{"formula": "C1 N1 Ta2 Zr2", "sg": "P2/m", "xc": "r2SCAN+D3(BJ)", "DOS near EF (about ±0.2 eV) [states/eV per atom]": 0.481, "Voigt–Reuss–Hill shear modulus [GPa]": 110.3, "VRH-averaged elastic modulus E [GPa]": 279.6, "ν_VRH": 0.267, "polycrystalline longitudinal sound velocity [km/s]": 5.710, "S-wave velocity of the polycrystalline material [km/s]": 3.219}
{"formula": "Al2 Ga1 Pt1 Sr2", "sg": "P-6m2", "xc": "MACE-MPA-0 (machine-learned potential)", "elastic constant C44 [GPa]": 24.99, "ν_VRH": 0.288, "polycrystalline longitudinal sound velocity [km/s]": 3.924, "S-wave velocity of the polycrystalline material [km/s]": 2.142, "θD from the mean sound velocity [K]": 239.5}
{"formula": "Hf1 Mn1 Pd2", "sg": "I4/mmm", "xc": "PET-OMat-S (machine-learned potential)", "formation energy [eV/atom]": -0.50}
{"formula": "t-HfO2", "xc": "r2SCAN", "volume [Å3/atom]": 11.1, "experiment": "HfO2 (P21/c): volume = 11.53 Å³/atom (diffraction)"}
{"formula": "Zn6S5Se", "sg": "P31m", "xc": "r2SCAN", "lowest zone-center optical phonon frequency (negative if imaginary) [cm-1]": 68.28, "directionally averaged lattice thermal conductivity κL at room temperature [W/(m·K)]": 23.31, "κ_lat ⊥ c at room temperature [W/(m·K)]": 22.94, "lattice thermal conductivity κL along c at room temperature [W/(m·K)]": 24.05, "orientation-averaged phonon thermal conductivity at room temperature for isotopically pure material [W/(m·K)]": 24.91}
{"formula": "Al3PAsSb", "sg": "P3m1", "xc": "PBEsol", "formation energy [eV/atom]": -0.32}
{"formula": "zircon-type LuVO4", "case": "-1.2% [001] uniaxial strain", "xc": "DD-r2SCANH", "theoretical lowest direct bandgap [eV]": 5.500, "experiment": "unstrained LuVO4 (I41/amd): band gap = 3.8 eV (single crystal)"}
{"formula": "In2 S1 Se2", "sg": "Imm2", "xc": "mBJ", "remark": "doubtful", "mh* (harmonic average over directions) [mₑ]": 1.625}
{"formula": "LiLuC2O6", "sg": "R-3", "xc": "CAM-B3LYP", "theoretical band gap [eV]": 9.90}
{"formula": "F1 Pd1 Se2", "sg": "C222_1", "xc": "r2SCAN-L", "DOS near EF (about ±0.2 eV) [states/eV per atom]": 0.528}
{"formula": "Ga2BP3", "sg": "I-4m2", "xc": "PBEsol", "bulk modulus B [GPa]": 105}
{"formula": "Fe5As", "sg": "Cmmm", "xc": "PBEsol+SOC", "DOS near EF (about ±0.2 eV) [states/eV per atom]": 0.873, "maximum site-projected spin moment [μB]": 2.303, "magnitude of the largest atomic orbital magnetic moment [μB]": 0.048}
{"formula": "Al1 Ga2 Ir3", "sg": "P4/mmm", "case": "(001) biaxial strain, ε = -0.75%", "xc": "LDA", "volume [Å3/atom]": 13.4}
{"formula": "H6 Pd1 Rb2", "sg": "Fm-3m", "case": "-1.6% [110] uniaxial strain", "xc": "LDA", "theoretical band gap [eV]": 3.14}
{"formula": "TiIr7", "sg": "Fm-3m", "case": "+2% biaxial strain in the (001) plane", "xc": "GFN1-xTB (tight binding)", "volume [Å3/atom]": 15.3}
{"formula": "Co1 Cu1 W1", "sg": "Imm2", "case": "at the lattice parameters of WCoPt", "xc": "r2SCAN", "lowest zone-center optical phonon frequency (negative if imaginary) [cm-1]": 109.0}
{"formula": "O7 Si2 Sn1 Ti1", "sg": "C2", "xc": "MS-PBEl", "volume [Å3/atom]": 12.1}
{"formula": "corundum-type V2O3", "case": "+0.8% [0001] uniaxial strain", "xc": "r2SCAN", "lattice parameter a [Å]": 4.959, "lattice constant c [Å]": 14.12, "mass per unit volume [g/cm³]": 4.965, "mean distance to the closest neighbouring atom [Å]": 1.971, "minimum first-shell coordination distance d_min of O [Å]": 1.971, "largest O–ligand distance in the first coordination shell [Å]": 2.067, "experiment": "unstrained V2O3 (corundum, R-3c): a = 4.954 Å (X-ray diffraction), density = 4.87 g/cm³ (given as specific gravity)"}
{"formula": "BaLaIn2", "sg": "P4/mmm", "xc": "WC", "DOS near EF (about ±0.2 eV) [states/eV per atom]": 0.734, "Fermi velocity averaged over the Fermi surface [10⁵ m/s]": 3.974}
{"formula": "Al5 As3 In2 P4", "sg": "R3m", "xc": "MACE-MPA-0 (machine-learned potential)", "bulk modulus B [GPa]": 80}
{"formula": "Y2HfZrSb2", "sg": "Immm", "xc": "HSE06", "theoretical band gap [eV]": 0.00}
{"formula": "Ag1 I3 Mg1", "sg": "R-3", "xc": "mTASK", "mh* (harmonic average over directions) [mₑ]": 0.848}
{"formula": "Ag1 Mg4 Pd1", "sg": "P4/mmm", "xc": "AM05", "lowest zone-center optical phonon frequency (negative if imaginary) [cm-1]": 64.49}
{"formula": "Y2NaAgS4", "sg": "Pm", "xc": "PET-OMat-S (machine-learned potential)", "highest zone-center phonon frequency of the computed cell [cm-1]": 300.1}
{"formula": "alpha-V2O5", "sg": "Pmmn", "case": "+2.25% shear strain between [010] and [100]", "xc": "PBEsol+DMFT", "theoretical band gap [eV]": 2.81, "experiment": "unstrained V2O5 (Pmmn): band gap = 2.23 eV"}
{"formula": "MgGeO3 ilmenite", "case": "-1% [0001] uniaxial strain", "xc": "r2SCAN", "static dielectric constant": 10.1, "experiment": "unstrained MgGeO3 (Pbca): static permittivity = 6.8 (polycrystal, microwave dielectric measurement)"}
{"formula": "In2Si2O7", "sg": "Fd-3m", "xc": "HSE06", "formation energy [eV/atom]": -2.22}
{"formula": "CuCN", "sg": "P6mm", "xc": "r2SCAN", "remark": "doubtful: it includes the strain energy of another functional's geometry", "formation energy [eV/atom]": 0.30, "experiment": "CuCN (phase not stated): formation enthalpy = 96.2 kJ/mol (298 K)"}
{"formula": "Ba1 O3 Sn2", "sg": "C2/c", "xc": "vdW-DF2", "volume [Å3/atom]": 23.2}
{"formula": "TiRh2Cu", "sg": "P4/mmm", "xc": "LDA", "DOS near EF (about ±0.2 eV) [states/eV per atom]": 0.882, "Fermi velocity averaged over the Fermi surface [10⁵ m/s]": 2.816}
{"formula": "Bi2 O7 Si2", "sg": "C2/m", "xc": "mBEEF", "conduction-band effective mass [mₑ]": 0.78}
{"formula": "Zn2SnSiAs4", "sg": "I-42m", "case": "+1.6% biaxial strain in the (001) plane", "xc": "PBEsol", "E(ε) − E(0) [meV atom⁻¹]": 3.493, "mean biaxial stress (tension positive) [GPa]": 1.489}